First-principles data

Q: What does HSE give for BeBa₂Sb₂ (Ibam)?
A: The theoretical bandgap is 0.89 eV.

Task: estimate the HSE result for Pb3Mn2PaO9 (P-3m1).
Answer: theoretical bandgap 0.55 eV

Task: estimate the HSE result for LiSc(IO3)4 (P-1).
Answer: theoretical bandgap 4.86 eV

Q: What does r²SCAN give for Zn₅Cu₄Ni (P4/mmm)?
A: The theoretical bandgap is 0.00 eV.

Task: estimate the HSE result for alpha-CoC₂O₄·2H₂O.
Answer: theoretical bandgap 4.07 eV

Task: estimate the r²SCAN result for FeMn₃Zr₂ (Ama2).
Answer: theoretical bandgap 0.00 eV

Task: estimate the HSE result for MgHgCl2 (R-3m).
Answer: theoretical bandgap 2.00 eV

Q: What does HSE give for Ti₂CeSrO₆ (I-42m)?
A: The theoretical bandgap is 0.00 eV.

Q: What does r²SCAN give for Ru₂KP₂ (I4/mmm)?
A: The theoretical bandgap is 0.00 eV.

Q: What does HSE give for Ba2ScAs2 (Ibam)?
A: The theoretical bandgap is 0.00 eV.

Task: estimate the HSE result for Li4CrTi3S8 (Cm).
Answer: theoretical bandgap 1.29 eV

Q: What does HSE give for C₁₄H₁₈Cl₂HgN₂ (P-4b2)?
A: The theoretical bandgap is 4.11 eV.

Q: What does HSE give for Pb(SCN)Cl (Pnma)?
A: The theoretical bandgap is 4.02 eV.

Task: estimate the r2SCAN+rVV10 result for UIn₂KCl₈ (P2/m).
Answer: theoretical bandgap 0.55 eV

Task: estimate the HSE result for AmNaFr₂Br₆ (Fm-3m).
Answer: theoretical bandgap 2.52 eV

Q: What does HSE give for ZnCo3Fe8O16 (P-4m2)?
A: The theoretical bandgap is 1.74 eV.

Q: What does HSE give for Ir₄NiCa₁₅O₂₄ (P2)?
A: The theoretical bandgap is 1.27 eV.

Q: What does GW (G0W0@r2SCAN) give for SmF₃ (Pnma) (remark: 4f levels left out)?
A: The theoretical bandgap is 12.13 eV.

Q: What does r²SCAN give for Co₇Lu₂ (R-3m)?
A: The theoretical bandgap is 0.00 eV.

Q: What does r²SCAN give for Sn₂Pd₂Mg₂La (R-3m)?
A: The theoretical bandgap is 0.00 eV.

Task: estimate the r²SCAN result for Mo₃Na₂Te₃O₁₆ (C2).
Answer: theoretical bandgap 2.80 eV
When Mo3Na2Te3O16 (C2) is measured, the band gap is 2.95 eV.

Q: What does HSE give for PaAlBaO₅ (C2/c)?
A: The theoretical bandgap is 5.31 eV.

Task: estimate the HSE result for CsMn4As3 (P4/mmm).
Answer: theoretical bandgap 1.21 eV

Task: estimate the HSE result for Tl3CrSe4 (I-43m).
Answer: theoretical bandgap 0.00 eV